compound	symmetry	system	experiment	theory	volume [Å³/atom]
Na3Ir4Ge4	I-43m, #217	-	-	r2SCAN meta-GGA	19.4
YPd2Ge	Pnma, #62	-	-	r2SCAN meta-GGA	18.2
ZrFeCo	Imma, #74	spin-unpolarized	-	r2SCAN meta-GGA	13.4
SrY2Si3O10	P-1, #2	-	volume = 12.83 Å³/atom (diffraction)	r2SCAN+rVV10	12.7
KBiO2	C2/c, #15	-	volume = 18.92 Å³/atom (diffraction)	r2SCAN+rVV10	18.4
β-silver bismuth selenide	-	spin-unpolarized	AgBiSe2 (R-3m): volume = 24.77 Å³/atom (diffraction)	r2SCAN+rVV10	24.4
sodium thiocyanate (NaSCN)	Pnma, #62	-	volume = 19.36 Å³/atom (diffraction)	r2SCAN meta-GGA	18.7
Sc5S7	C2/m, #12	-	-	r2SCAN+rVV10	19.1